Simulation summary

1T-PtSe$_{2}$ by DFT (LDA) => density of states within about 0.2 eV of the Fermi level 0.248 states/eV per atom
Nb$_{2}$TaN$_{3}$ (P-62m) by DFT-PBE => lattice constant a 5.158 Å, lattice constant c 5.585 Å, density 10.55 g/cm³, mean distance to the nearest neighbour 2.208 Å
wurtzite CdSe (P6$_{3}$mc) by DFT-r2SCAN => volume 28.9 Å³/atom [measured: volume 28.05 Å³/atom (diffraction)]
NbTaK$_{2}$O$_{6}$ (Pm), (001) in-plane biaxial strain of -0.75% by DFT-PBEsol => volume 12.6 Å³/atom
CoInF$_{4}$ (P2$_{1}$/c) by PBE+U => formation energy -2.34 eV/atom
SrGe$_{6}$N$_{8}$ (Imm2), lattice fixed to that of SrSi$_{6}$N$_{8}$ by DFT-PBEsol => hole mass (harmonic mean over directions) 1.186 m_e
Mg$_{2}$H$_{2}$O$_{3}$, two-dimensional structure, biaxial strain ε$_{∥}$ = +3% by DFT-PBEsol => ionization potential 3.85 eV
AlInSb$_{2}$ (P-6m2) by DFT-PBEsol => density of states within about 0.2 eV of the Fermi level 0.652 states/eV per atom, mean Fermi velocity 5.799 10⁵ m/s
WHfO$_{5}$ (Pmc2$_{1}$), lattice fixed to that of TiWO$_{5}$ by HSEsol => computed smallest direct gap 2.148 eV
HgZn5S4Se2 (Cm), +0.5% biaxial strain in the (001) plane by DFT-r2SCAN => lattice constant a 20.62 Å, lattice constant b 3.924 Å, lattice constant c 6.436 Å, density 5.190 g/cm³, mean distance to the nearest neighbour 2.379 Å, shortest distance from Hg to its first shell of neighbours 2.525 Å
Sb$_{2}$Se$_{3}$ (Pnma), uniaxial strain ε = +1.5% along [010] by HSE06@PBE => computed band gap 1.17 eV [measured: unstrained Sb2Se3 (Pnma): band gap 1.2 eV (300 K)]
Ba2HgAl2O6 (R-3m), on the lattice of Ba2HgGa2O6 by DFT-PBEsol => mean distance to the nearest neighbour 1.955 Å, mean distance from the Al site to its 3 nearest neighbours 1.711 Å
Ta$_{2}$LiNaO$_{6}$ (R3) by HSE06@PBE => computed band gap 6.46 eV
LaScB2S6 (R-3) by revTPSS => electron effective mass 1.04 m_e
Cu2Se (F-43m) by DFT-PBEsol => volume 15.3 Å³/atom [measured: volume 16.60 Å³/atom (diffraction)]
anatase HfO2 (I41/amd) by SCAN (remark: doubtful: it includes the strain energy of another functional's geometry) => formation energy -3.89 eV/atom [measured: HfO2 (monoclinic, P21/c): formation enthalpy -1113 kJ/mol, or -3.845 eV/atom (298 K)]